Crystal; Symmetry; Case; Functional; Remark; Result; expt.
trigonal SnTaVS6; P-31m; -; LDA; not the ground state; total magnetic moment per atom 0.04 μB/atom; -
monoclinic CuZrPO5; C2/c; -; HSE06; -; calculated band gap 3.87 eV; -
tetragonal YTi2Ru3; P4/mmm; -; MACE-MPA-0 (machine-learned potential); -; ΔHf -0.56 eV per atom; -
monoclinic WNi3; P21/m; -; MACE-MPA-0 (machine-learned potential); -; ΔHf -0.10 eV per atom; -
thiourea (CH4N2S) phase VI; Pnma; at 3 GPa; DD-r2SCANH; -; calculated band gap 5.33 eV; -
monoclinic La4LuZr3Bi2Sb2; C2; -; PET-OMat-S (machine-learned potential); -; bulk modulus K 64 GPa; -
tetragonal Zr3Rh2Pt; P4/mmm; -; PBEsol; -; ΔHf -0.80 eV per atom; -
hexagonal CoNiPt2; P-6m2; -; PBEsol+DMFT; -; "largest long-lived d-shell local moment in the paramagnetic state 1.562 μB; maximum equal-time d-shell moment 1.894 μB; quasiparticle mass renormalisation 3.145"; -
CaCuO2; Cmmm; -1.5% biaxial strain in the (010) plane; PBEsol; -; "N(E) within ~0.2 eV of EF 0.271 states/eV per atom; energy difference ΔE with respect to the unstrained lattice 4.548 meV per atom; average in-plane normal stress (+ tensile, − compressive) -4.358 GPa"; -
beta-Mg2V2O7; -; -; PBEsol; doubtful; hole eff. mass (directional harmonic avg.) 2.463 m0; -
orthorhombic SrPtH4; Immm; -; PBEsol; -; "vt (polycrystal) 1.727 km/s; θD^el 252.3 K"; -
scheelite HfGeO4; -; -; HSE06; -; V/N 10.2 Å3/atom; volume = 10.34 Å³/atom (diffraction)
Mn4GeC2As; P-6m2; -; PBEsol; -; "unit-cell edge length a 2.961 Å; c 11.33 Å; density ρ 7.552 g/cc; nearest-neighbor distance averaged over all atoms 2.107 Å"; -
HfTi3Se8; C2/m; +1.5% biaxial strain in the (001) plane; PBEsol; -; "energy difference ΔE with respect to the unstrained lattice 2.710 meV per atom; average in-plane normal stress (+ tensile, − compressive) 1.450 GPa"; -
tetragonal Ag8Ni; I4/mmm; -; PET-OMat-S (machine-learned potential); -; bulk modulus K 96 GPa; -
hexagonal K2UF6; P-62m; -; r2SCAN; -; ΔHf -3.67 eV per atom; -